According to PET-OMat-S (machine-learned potential), the point defect $\mathrm{Y_{Hf}}$ in ordered Hf$_{0.5}$Zr$_{0.5}$Zn$_2$ (F$\bar{4}$3m) (1 out of 4) has a substitution energy of 0.0 eV.
According to PET-MAD-S 1.6 (machine-learned potential), Sc3AsS2 (P-3m1) has a shear modulus (Hill average) of 57.68 GPa, a Young's modulus (Hill average) of 142.7 GPa, an elastic constant C11 of 162.3 GPa, an elastic constant C12 of 45.70 GPa, an elastic constant C13 of 62.95 GPa and an elastic constant C33 of 146.0 GPa.
According to r2SCAN meta-GGA, Bi substituting for Cd in chalcopyrite CdGeAs2 (I-42d) (1 in 8) has a calculated gap between filled and empty levels of 0.000 eV.
At the DFT (PBEsol) level, a (0001) slab of Fe (elemental iron) (t ≈ 8 Å, outermost Fe atoms replaced with Ag) (remark: doubtful) shows a net moment of 0.3 μB per atom.
At the vdW-DF3-opt1 level, CoAuSn4 (P4/mmm) shows a density of states within about 0.4 eV of the Fermi level of 0.523 states/eV per atom.
According to HSE06 hybrid DFT, the (101) surface of NiGe4 (P4/nbm) (3.8 Å film) (remark: doubtful) has a density of states within about 0.2 eV of the Fermi level of 0.484 states/eV per atom.
At the WC level, Ag$_2$GeS$_3$(100) surface (Imm2) (t$_{film}$ = 5.7 Å) shows an ionization potential of 5.4 eV.
According to PBEsol+DMFT, NiLi$_6$ (C2/m) has a largest lasting moment of a d shell in the paramagnet of 0.078 μB, a largest instantaneous moment of a d shell of 0.871 μB and a mass enhancement of the quasiparticles of 1.135.
According to r2SCAN meta-GGA, TiAl$_6$(100) surface (C2/m) (t$_{film}$ = 14.2 Å) has a surface energy of 0.9 J/m².
At the HSE06 hybrid DFT level, the point defect $\mathrm{Sr_{Rb}}$ (site 2 of 2) in ordered Cs$_{0.2}$Rb$_{0.8}$I (R$\bar{3}$m) (1 out of 12) (remark: doubtful: it includes the strain energy of another functional's geometry) shows a substitution energy of 1.3 eV.
At the DFT (PBEsol) level, MgCdZn$_2$Si$_2$O$_8$ (Pm) shows a hole mass (harmonic mean over directions) of 1.812 m_e, a shear modulus (Hill average) of 74.76 GPa, a Young's modulus (Hill average) of 198.0 GPa, a highest zone-centre vibration of the computed cell of 793.4 cm⁻¹, an energy of mixing from CdZnSiO4 and MgZnSiO4 in the P2/m structure of 7.244 meV/atom and a Poisson's ratio (Hill average) of 0.324.
At the OFR2 level, Co$_{10}$CuNi (Cm) (remark: doubtful: it includes the strain energy of another functional's geometry) shows an energy of mixing from Co5Ni and Co5Cu in the Amm2 structure of 7.182 meV/atom.
At the MACE-MPA-0 (machine-learned potential) level, O substituting for S in La3Se2S (P-3m1) (1 in 4) shows a substitution energy of -0.7 eV.
At the SG4 level, the (110) surface of V3Mo2Rh (P4/mmm) (6.4 Å film) shows a density of states within about 0.2 eV of the Fermi level of 1.153 states/eV per atom.
According to r2SCAN meta-GGA, In$_3$GaTeS$_3$ (Pm) has a lattice constant a of 4.898 Å, a lattice constant b of 4.003 Å and a lattice constant c of 10.68 Å.
At the DFT (PBEsol) level, the point defect $\mathrm{Ir_{Rh}}$ in RhPt$_3$ (I4/mmm) (1 out of 8) shows a density of states within about 0.4 eV of the Fermi level of 1.550 states/eV per atom.
At the SOGGA level, Cr3Pd (Pm-3n) shows a volume of 12 Å³ per atom.
According to BLYP, MgYPt$_2$(110) surface (P4/mmm) (t$_{film}$ = 7.3 Å) (remark: doubtful: it includes the strain energy of another functional's geometry) has a surface energy of 0.8 J/m².
At the BEEF-vdW level, the point defect $\mathrm{V_{N}}^{0}$ (site 2 of 3) in CsNiC$_3$N$_3$S$_3$ (P2$_1$/c) (simulation box of 44 atoms) shows a net spin moment of the cell of 7.003 μB and a largest spin moment on one atom of 1.470 μB.
According to DFT (PBEsol), the point defect $\mathrm{Se_{S}}$ in HfZrCS (P$\bar{3}$m1) (1 out of 8) has a density of states within about 0.4 eV of the Fermi level of 0.209 states/eV per atom.
According to optPBE-vdW, Hg substituting for Ag (site 1 of 2) in Ag3BiSe4 (I-42m) (1 in 12) has a density of states within about 0.4 eV of the Fermi level of 0.560 states/eV per atom.
According to HSE06 hybrid DFT, the point defect $\mathrm{V_{P}}^{0}$ (site 2 of 3) in ordered GaP$_{0.75}$Sb$_{0.25}$ (R3m) (relative to the pure elements, supercell of 32 atoms) (remark: doubtful: it includes the strain energy of another functional's geometry) has a defect formation energy of 3.6 eV.
According to DFT (PBEsol), CaRuGa$_2$(100) surface (Pnma) (t$_{film}$ = 3.7 Å) has a surface energy of 1.3 J/m².
As measured, Gd2CuO4 (I4/mmm) has a volume of 12.85 Å³/atom (diffraction). At the r2SCAN meta-GGA level, Gd2CuO4 (I4/mmm) shows a volume of 13 Å³ per atom.